First-principles data

When HfZrS4 in C2/m is calculated with PBEsol on HSE06 bands + SOC (remark: doubtful), the electron mobility at 300 K (mean over directions) is 50.18 cm²/(V s), the electron mobility at 300 K (along the stress) is 60.11 cm²/(V s), the electron mobility at 300 K (across the stress, on average) is 45.22 cm²/(V s), the hole mobility at 300 K (mean over directions) is 19.24 cm²/(V s), the hole mobility at 300 K (along the stress) is 10.97 cm²/(V s) and the hole mobility at 300 K (across the stress, on average) is 23.38 cm²/(V s). When YAgSe2 in C2 is calculated with PBEsol on HSE06 bands + SOC, the electron mobility at 300 K (mean over directions) is 55.95 cm²/(V s) and the hole mobility at 300 K (mean over directions) is 61.63 cm²/(V s). When MgZn2S3 in P3m1 is calculated with PBEsol on HSE06 bands + SOC, the electron mobility at 300 K (mean over directions) is 347.0 cm²/(V s), the electron mobility at 300 K (in the basal plane) is 354.9 cm²/(V s), the electron mobility at 300 K (along c) is 331.2 cm²/(V s), the electron mobility at 300 K (in the strained plane, on average) is 354.9 cm²/(V s), the electron mobility at 300 K (normal to the strained plane) is 331.2 cm²/(V s) and the hole mobility at 300 K (mean over directions) is 21.70 cm²/(V s). In the lab, ZnSnP2 (I-42d) shows a hole mobility of 55 cm²/(V s) (295 K). In the lab, ZnSnP2 (phase not stated) shows a hole mobility of 55 cm²/(V s) (5e+16 carriers per cm³, p-type). We ran PBEsol on HSE06 bands + SOC on ZnSnP2 in P-4m2 (remark: doubtful) and found that its electron mobility at 300 K (mean over directions) is 1218 cm²/(V s), its electron mobility at 300 K (in the basal plane) is 1197 cm²/(V s), its electron mobility at 300 K (along c) is 1261 cm²/(V s), its hole mobility at 300 K (mean over directions) is 238.0 cm²/(V s), its hole mobility at 300 K (in the basal plane) is 241.1 cm²/(V s) and its hole mobility at 300 K (along c) is 231.8 cm²/(V s). In experiments on GeS (orthorhombic, Pnma), the hole mobility is 90 cm²/(V s). We ran PBEsol on HSE06 bands + SOC on GeS in P3m1 and found that its electron mobility at 300 K (mean over directions) is 96.26 cm²/(V s), its electron mobility at 300 K (in the basal plane) is 110.2 cm²/(V s), its electron mobility at 300 K (in the strained plane, on average) is 110.2 cm²/(V s), its hole mobility at 300 K (mean over directions) is 47.80 cm²/(V s), its hole mobility at 300 K (in the basal plane) is 21.07 cm²/(V s) and its hole mobility at 300 K (along c) is 101.3 cm²/(V s). We ran PBEsol on HSE06 bands + SOC on InAl2N3 in Imm2 (+1% biaxial strain in the (010) plane) and found that its electron mobility at 300 K (mean over directions) is 702.1 cm²/(V s), its electron mobility at 300 K (in the strained plane, on average) is 724.3 cm²/(V s), its electron mobility at 300 K (normal to the strained plane) is 657.7 cm²/(V s), its hole mobility at 300 K (mean over directions) is 26.22 cm²/(V s), its hole mobility at 300 K (in the strained plane, on average) is 36.01 cm²/(V s) and its hole mobility at 300 K (normal to the strained plane) is 6.644 cm²/(V s). When BeZnSeTe in R3m (+1.5% uniaxial strain along [1-100]) is calculated with PBEsol on HSE06 bands + SOC, the electron mobility at 300 K (mean over directions) is 666.8 cm²/(V s), the electron mobility at 300 K (along the stress) is 678.8 cm²/(V s), the electron mobility at 300 K (across the stress, on average) is 660.8 cm²/(V s), the hole mobility at 300 K (mean over directions) is 187.4 cm²/(V s), the hole mobility at 300 K (along the stress) is 197.9 cm²/(V s) and the hole mobility at 300 K (across the stress, on average) is 182.2 cm²/(V s). When AlBP2 in Pmn21 (+0.8% uniaxial strain along [001]) is calculated with PBEsol on HSE06 bands + SOC, the electron mobility at 300 K (mean over directions) is 186.3 cm²/(V s), the electron mobility at 300 K (along the stress) is 68.47 cm²/(V s), the electron mobility at 300 K (across the stress, on average) is 245.3 cm²/(V s), the hole mobility at 300 K (mean over directions) is 275.1 cm²/(V s), the hole mobility at 300 K (along the stress) is 127.6 cm²/(V s) and the hole mobility at 300 K (across the stress, on average) is 348.8 cm²/(V s). When YRhTe in F-43m is calculated with PBEsol on HSE06 bands + SOC, the electron mobility at 300 K (mean over directions) is 723.5 cm²/(V s), the electron mobility at 300 K (in the strained plane, on average) is 723.5 cm²/(V s), the electron mobility at 300 K (normal to the strained plane) is 723.5 cm²/(V s), the hole mobility at 300 K (mean over directions) is 854.7 cm²/(V s), the hole mobility at 300 K (in the strained plane, on average) is 854.7 cm²/(V s) and the hole mobility at 300 K (normal to the strained plane) is 854.7 cm²/(V s). In the lab, SnO2 (P42/mnm) shows an electron mobility of 260 cm²/(V s). In the lab, SnO2 (phase not stated) shows an electron mobility of 260 cm²/(V s) (single crystal, 8.5e+15 carriers per cm³, 298 K, Hall mobility, undoped, CVT-grown). In the lab, SnO2 (rutile, P42/mnm) shows an electron mobility of 250 cm²/(V s). When anatase-type SnO2 is calculated with PBEsol on HSE06 bands + SOC, the electron mobility at 300 K (mean over directions) is 361.1 cm²/(V s), the electron mobility at 300 K (in the basal plane) is 331.5 cm²/(V s) and the electron mobility at 300 K (along c) is 420.2 cm²/(V s). We ran PBEsol on HSE06 bands + SOC on TiSi2C3 in I-4m2 (+0.75% uniaxial strain along [001]) and found that its electron mobility at 300 K (mean over directions) is 66.65 cm²/(V s), its electron mobility at 300 K (along the stress) is 10.52 cm²/(V s) and its electron mobility at 300 K (across the stress, on average) is 94.72 cm²/(V s). When zincblende Si0.5Ge0.5 is calculated with PBEsol on HSE06 bands + SOC, the electron mobility at 300 K (mean over directions) is 943.6 cm²/(V s), the electron mobility at 300 K (along the stress) is 943.6 cm²/(V s), the electron mobility at 300 K (across the stress, on average) is 943.6 cm²/(V s), the hole mobility at 300 K (mean over directions) is 1422 cm²/(V s), the hole mobility at 300 K (along the stress) is 1422 cm²/(V s) and the hole mobility at 300 K (across the stress, on average) is 1422 cm²/(V s). When YScIn2N4 in Pmm2 is calculated with PBEsol on HSE06 bands + SOC, the electron mobility at 300 K (mean over directions) is 516.8 cm²/(V s), the electron mobility at 300 K (along the stress) is 712.1 cm²/(V s) and the electron mobility at 300 K (across the stress, on average) is 419.2 cm²/(V s). Experimentally, SiC (4H, P63mc) has a hole mobility of 0.012 m²/(V s) (300 K, undoped). Experimentally, unstrained SiC (4-layer polytype, P63mc) has an electron mobility of 900 cm²/(V s) (300 K, handbook's upper value for pure samples). When 2H-SiC in P63mc (-3% uniaxial strain along [0001]) is calculated with PBEsol on HSE06 bands + SOC, the electron mobility at 300 K (mean over directions) is 1508 cm²/(V s), the electron mobility at 300 K (along the stress) is 1764 cm²/(V s), the electron mobility at 300 K (across the stress, on average) is 1380 cm²/(V s) and the hole mobility at 300 K (along the stress) is 950.8 cm²/(V s). Measurements on ZnTe (F-43m) find a hole mobility of 0.01 m²/(V s) (300 K, p-type). Measurements on unstrained ZnTe (F-43m) find an electron mobility of 350 cm²/(V s). When wurtzite ZnTe (+1.2% shear strain between [11-20] and [0001]) is calculated with PBEsol on HSE06 bands + SOC, the electron mobility at 300 K (mean over directions) is 1268 cm²/(V s) and the hole mobility at 300 K (mean over directions) is 157.3 cm²/(V s). When CaGeS2 in Pm is calculated with PBEsol on HSE06 bands + SOC, the electron mobility at 300 K (mean over directions) is 147.5 cm²/(V s) and the hole mobility at 300 K (mean over directions) is 217.9 cm²/(V s). We ran PBEsol on HSE06 bands + SOC on tungstenite (WS2) in P63/mmc (-1% uniaxial strain along [1-100]) and found that its electron mobility at 300 K (mean over directions) is 244.9 cm²/(V s), its electron mobility at 300 K (along the stress) is 245.6 cm²/(V s), its electron mobility at 300 K (across the stress, on average) is 244.5 cm²/(V s), its hole mobility at 300 K (mean over directions) is 835.8 cm²/(V s), its hole mobility at 300 K (along the stress) is 879.1 cm²/(V s) and its hole mobility at 300 K (across the stress, on average) is 814.1 cm²/(V s). We ran PBEsol on HSE06 bands + SOC on ordered Mg0.5Zn0.5Se in R3m (-3.6% biaxial strain in the (0001) plane) (remark: doubtful) and found that its electron mobility at 300 K (mean over directions) is 517.6 cm²/(V s), its electron mobility at 300 K (in the strained plane, on average) is 510.9 cm²/(V s), its electron mobility at 300 K (normal to the strained plane) is 531.0 cm²/(V s), its hole mobility at 300 K (mean over directions) is 63.51 cm²/(V s), its hole mobility at 300 K (in the strained plane, on average) is 86.66 cm²/(V s) and its hole mobility at 300 K (normal to the strained plane) is 17.21 cm²/(V s). When KCaAs in P4/nmm is calculated with PBEsol on HSE06 bands + SOC, the electron mobility at 300 K (mean over directions) is 104.5 cm²/(V s), the electron mobility at 300 K (in the basal plane) is 110.2 cm²/(V s) and the electron mobility at 300 K (along c) is 93.17 cm²/(V s). We ran PBEsol on HSE06 bands + SOC on ordered SrS0.5Te0.5 in R-3m and found that its electron mobility at 300 K (mean over directions) is 55.57 cm²/(V s), its electron mobility at 300 K (in the basal plane) is 55.95 cm²/(V s), its electron mobility at 300 K (along c) is 54.82 cm²/(V s), its hole mobility at 300 K (mean over directions) is 36.87 cm²/(V s), its hole mobility at 300 K (in the basal plane) is 45.50 cm²/(V s) and its hole mobility at 300 K (along c) is 19.61 cm²/(V s). We ran PBEsol on HSE06 bands + SOC on half-Heusler NbIrGe and found that its electron mobility at 300 K (mean over directions) is 696.7 cm²/(V s) and its hole mobility at 300 K (mean over directions) is 120.0 cm²/(V s). We ran PBEsol on HSE06 bands + SOC on HfAuAl in F-43m (+0.5% biaxial strain in the (001) plane) and found that its electron mobility at 300 K (mean over directions) is 363.1 cm²/(V s), its electron mobility at 300 K (in the strained plane, on average) is 372.8 cm²/(V s) and its electron mobility at 300 K (normal to the strained plane) is 343.6 cm²/(V s). When SnSiO4 in Cmmm (+1% biaxial strain in the (010) plane) is calculated with PBEsol on HSE06 bands + SOC, the electron mobility at 300 K (mean over directions) is 353.3 cm²/(V s), the electron mobility at 300 K (in the strained plane, on average) is 378.9 cm²/(V s) and the electron mobility at 300 K (normal to the strained plane) is 302.1 cm²/(V s). We ran PBEsol on HSE06 bands + SOC on Ca2PdSe in R-3m and found that its electron mobility at 300 K (mean over directions) is 809.6 cm²/(V s), its electron mobility at 300 K (in the basal plane) is 1044 cm²/(V s) and its electron mobility at 300 K (along c) is 340.4 cm²/(V s). We ran PBEsol on HSE06 bands + SOC on InAlPSb in Pmm2 (at 3 GPa) and found that its electron mobility at 300 K (mean over directions) is 894.5 cm²/(V s) and its hole mobility at 300 K (mean over directions) is 541.5 cm²/(V s). When BeCdO2 in I-42d (+1% uniaxial strain along [100]) is calculated with PBEsol on HSE06 bands + SOC, the electron mobility at 300 K (mean over directions) is 113.3 cm²/(V s), the electron mobility at 300 K (along the stress) is 125.2 cm²/(V s) and the electron mobility at 300 K (across the stress, on average) is 107.4 cm²/(V s). In experiments on unstrained InN (wurtzite, P63mc), the electron mobility is 3200 cm²/(V s) and the hole mobility is 30 cm²/(V s) (300 K). We ran PBEsol on HSE06 bands + SOC on wurtzite InN in P63mc (-4.5% biaxial strain in the (10-10) plane) and found that its electron mobility at 300 K (mean over directions) is 3259 cm²/(V s), its electron mobility at 300 K (in the strained plane, on average) is 3074 cm²/(V s), its electron mobility at 300 K (normal to the strained plane) is 3630 cm²/(V s), its hole mobility at 300 K (mean over directions) is 110.6 cm²/(V s), its hole mobility at 300 K (in the strained plane, on average) is 140.8 cm²/(V s) and its hole mobility at 300 K (normal to the strained plane) is 50.08 cm²/(V s). We ran PBEsol on HSE06 bands + SOC on ordered Mg0.5Zn0.5O in Pmn21 and found that its electron mobility at 300 K (mean over directions) is 244.6 cm²/(V s), its electron mobility at 300 K (in the strained plane, on average) is 255.1 cm²/(V s) and its electron mobility at 300 K (normal to the strained plane) is 223.5 cm²/(V s). We ran PBEsol on HSE06 bands + SOC on chalcopyrite MgSiN2 (+3% biaxial strain in the (001) plane) and found that its electron mobility at 300 K (mean over directions) is 202.1 cm²/(V s), its electron mobility at 300 K (in the strained plane, on average) is 204.8 cm²/(V s) and its electron mobility at 300 K (normal to the strained plane) is 196.8 cm²/(V s). When Ga2AlNP2 in I-4m2 (-1.2% biaxial strain in the (001) plane) is calculated with PBEsol on HSE06 bands + SOC, the electron mobility at 300 K (mean over directions) is 923.0 cm²/(V s), the electron mobility at 300 K (in the strained plane, on average) is 871.6 cm²/(V s), the electron mobility at 300 K (normal to the strained plane) is 1026 cm²/(V s), the hole mobility at 300 K (mean over directions) is 133.3 cm²/(V s), the hole mobility at 300 K (in the strained plane, on average) is 152.8 cm²/(V s) and the hole mobility at 300 K (normal to the strained plane) is 94.28 cm²/(V s). We ran PBEsol on HSE06 bands + SOC on GeSi2 in I-4m2 (+2.4% uniaxial strain along [001]) (remark: doubtful) and found that its electron mobility at 300 K (mean over directions) is 1430 cm²/(V s), its electron mobility at 300 K (along the stress) is 1930 cm²/(V s) and its electron mobility at 300 K (across the stress, on average) is 1180 cm²/(V s). We ran PBEsol on HSE06 bands + SOC on Sr2Sn in Fm-3m (at 4 GPa) and found that its electron mobility at 300 K (mean over directions) is 77.38 cm²/(V s) and its hole mobility at 300 K (mean over directions) is 33.90 cm²/(V s).